Computed values

compound, space group, system, functional, remark, result, measured
HfRh, "P4/mmm, No. 123", -, HSE06 hybrid DFT, -, DOS near E_F (about ±0.2 eV) 0.606 states/eV per atom; mean carrier speed at the Fermi energy 7.996 10⁵ m/s, -
BaAgCrTe3, "P2_1/m, No. 11", FM spin arrangement, HSE06 hybrid DFT, -, total magnetic moment per atom 0.50 μB/atom, -
BaSrZr2O6, "Imm2, No. 44", under uniaxial strain of +1% in the [100] direction, PBE0@PBE, -, calculated direct band gap 6.102 eV, -
brannerite-type zinc metavanadate, "C2/m, No. 12", -, DFT-LDA, -, E_form -2.54 eV atom⁻¹, -
Ti2Ir4Ni2B, "I4/mmm, No. 139", -, r2SCAN meta-GGA, without LO-TO splitting, highest Γ-point phonon frequency 717 1/cm, -
A15 Nb3Te, -, -, r2SCAN meta-GGA, -, a 5.269 Å; ρ 9.223 g cm⁻³; average distance from each atom to its closest neighbor 2.712 Å, a = 5.261 Å
RbIn2GaI4, "P2/m, No. 10", -, GAM, doubtful, harmonic average of the effective mass of holes over crystal directions 0.451 m_e, -
Ca4AsSe2Cl, "I4/mmm, No. 139", -, HSE06 hybrid DFT, -, calculated VBM–CBM gap 2.34 eV, -
Ga3B5N7P, "P3m1, No. 156", -, DFT (PBEsol), -, harmonic average of the effective mass of holes over crystal directions 0.348 m_e, -
lithium nitrate (LiNO3), "R-3c, No. 167", "+1.5% strain along the [1-100] axis, no transverse cell relaxation", HSE06@PBE, -, calculated direct band gap 5.574 eV, -
P8TeSe11, "P1, No. 1", -, DFT-LDA, -, average electron effective mass 0.92 m_e, -
Ba2RuHgO6, "Fm-3m, No. 225", -, DFT (PBEsol), without LO-TO splitting, highest Γ-point phonon frequency 731 1/cm, -
ZrTiSe2S2, "P2/m, No. 10", +1.5% biaxial (100) strain at constant perpendicular cell length, r2SCAN+D3(BJ), -, E(ε) − E(0) 4.590 meV/atom; average in-plane stress (σ_xx + σ_yy)/2 (tensile > 0) 2.297 GPa, -
TaVO4, Pmc21, -, PBEsol+DMFT, -, long-time d-shell moment in the paramagnet (maximum over sites) 1.926 μB; maximum instantaneous local moment of a d shell 2.142 μB, -
barium rhodate (BaRhO3), "P6_3/mmc, No. 194", -, PBEsol+DMFT, -, long-time d-shell moment in the paramagnet (maximum over sites) 0.227 μB; maximum instantaneous local moment of a d shell 1.360 μB; quasiparticle mass enhancement 1.181, -
Ni2GeSi, "P4/nmm, No. 129", biaxially strained by +1.5% in the (001) plane, r2SCAN meta-GGA, -, average in-plane stress (σ_xx + σ_yy)/2 (tensile > 0) 3.698 GPa, -
Pt2NiIrAl6, "P3m1, No. 156", -, DFT (PBEsol), -, DOS near E_F (about ±0.2 eV) 0.287 states/eV per atom, -
C16H4Cl4N4, "P-1, No. 2", biaxially strained by +1% in the (010) plane, GW (G0W0 from HSE06), -, calculated VBM–CBM gap 3.36 eV, -
TaNi7, "Fm-3m, No. 225", -, optB86b-vdW, doubtful: it includes the strain energy of another functional's geometry, E_form -0.13 eV atom⁻¹, -
Nb3TiC2Ge2, "P3m1, No. 156", -, rMS-RPBEl, -, calculated VBM–CBM gap 0.00 eV, -
TaVNi6, Pmm2, +1.2% biaxial strain in the (010) plane, SOGGA, -, average volume per atom 11.4 Å³/atom, -
Ta4RuCo7, "P2/m, No. 10", biaxially strained by -1.2% in the (001) plane, DFT (PBEsol), doubtful, E(ε) − E(0) 5.116 meV/atom, -
In2SbAsS6Se2, "P1, No. 1", -, DFT (PBEsol), doubtful, average electron effective mass 0.29 m_e, -
AgAlSiO4, "I-4, No. 82", -, SevenNet-0+D3(BJ) (machine-learned potential), -, "elastic stiffness coefficient c44 31.47 GPa; ν_VRH 0.337; speed of sound (longitudinal, polycrystalline) 5.403 km s⁻¹; speed of sound (shear waves, polycrystal) 2.679 km s⁻¹; Debye temperature from elastic constants 374.6 K", -
VPt, Pm-3m, -, GAM, -, E_form -0.19 eV atom⁻¹, -
SrPbSe2, P4/mmm, -, HSE06 hybrid DFT, -, calculated VBM–CBM gap 1.31 eV, -
ScNi4Zn, "F-43m, No. 216", -, DFT (PBEsol), -, "ν_VRH 0.304; speed of sound (longitudinal, polycrystalline) 5.957 km s⁻¹; speed of sound (shear waves, polycrystal) 3.162 km s⁻¹; Debye temperature from elastic constants 455.6 K", -
AgZnInTe3, "Cm, No. 8", -, r2SCAN meta-GGA, -, calculated VBM–CBM gap 0.53 eV, -
Na2TeF6, "P-31m, No. 162", ordered P-31m structure with 33% unlike-atom pairs, DFT (PBEsol), -, median energy of optical excitations 5.207 eV; energy relative to the P312 ordering 365.9 meV/atom, -
C16H8F6O6S2, P-1, at 6 GPa, HSE06+D3, -, largest H–ligand distance in the first coordination shell 1.077 Å; volume change -19.88 %, -
ZrRu7, "Fm-3m, No. 225", -, PET-OMat-S (machine-learned potential), -, E_form 0.00 eV atom⁻¹, -
GeSi9C2, "P3m1, No. 156", lattice fixed to that of SnSi9C2, rMS-RPBEl, -, calculated VBM–CBM gap 0.00 eV, -